{"compound": "MnNi2GeO6", "space_group": "R3, No. 146", "method": "r²SCAN+U", "magnetic moment per atom [μB per atom]": 0.10}
{"compound": "CoCu2SbO5", "space_group": "C2/m, No. 12", "method": "r²SCAN+U+rVV10", "density ρ [g/cm^3]": 5.97, "E_compound − E_competing phases [meV per atom]": 108}
{"compound": "ScMnNaO3", "space_group": "R3m, No. 160", "method": "r²SCAN+U", "largest site-resolved magnetic moment [μB]": 3.95, "saturation magnetization [T]": 0.00, "lowest energy among non-FM spin configurations, referenced to FM [meV per magnetic atom]": -153}
{"compound": "CoFe2Mn2", "space_group": "R3m, No. 160", "method": "r²SCAN", "largest site-resolved magnetic moment [μB]": 3.26, "saturation magnetization [T]": 0.00, "abs((N_↑ − N_↓)/(N_↑ + N_↓)) at EF [%]": 0.00}
{"compound": "VFeCoO5", "space_group": "Cmc21, No. 36", "method": "r²SCAN+U", "E_form [eV/atom]": -1.88}
{"compound": "Mo3GaN5", "space_group": "Cm, No. 8", "method": "r²SCAN+rVV10", "magnetic moment per atom [μB per atom]": 0.00}
{"compound": "MgAgLaSe3", "space_group": "Cmcm, No. 63", "method": "r²SCAN+rVV10", "mean atomic volume [Å3/atom]": 23.1}
{"compound": "BC3N", "space_group": "P3m1, No. 156", "method": "r²SCAN", "largest site-resolved magnetic moment [μB]": 0.23, "saturation magnetization [T]": 0.01, "abs((N_↑ − N_↓)/(N_↑ + N_↓)) at EF [%]": 78, "lowest energy among non-FM spin configurations, referenced to FM [meV per magnetic atom]": 25.7}
{"compound": "Pd7NiTe", "space_group": "Amm2, No. 38", "method": "r²SCAN", "E_form [eV/atom]": -0.11}
{"compound": "Ga4Sb2O9", "space_group": "Pbam, No. 55", "system": "start: r²SCAN", "method": "G₀W₀@r²SCAN", "G0W0-corrected r2SCAN minimum direct band gap [eV]": 4.90, "minimum direct gap minus fundamental gap from G0W0 on top of r2SCAN [eV]": 0.08}
{"compound": "Mo7In6N14", "space_group": "P63/m, No. 176", "method": "r²SCAN", "magnetic moment per atom [μB per atom]": 0.00}
{"compound": "WAlO4", "space_group": "C2/m, No. 12", "method": "AFQMC on the volume (with the RPA's size correction)", "V_AFQMC [Å3/atom]": 9.89, "relative change in cell volume on going from DFT to auxiliary-field QMC [%]": -0.1, "AFQMC bulk modulus [GPa]": 260, "measured": "volume = 9.78 Å³/atom (diffraction)"}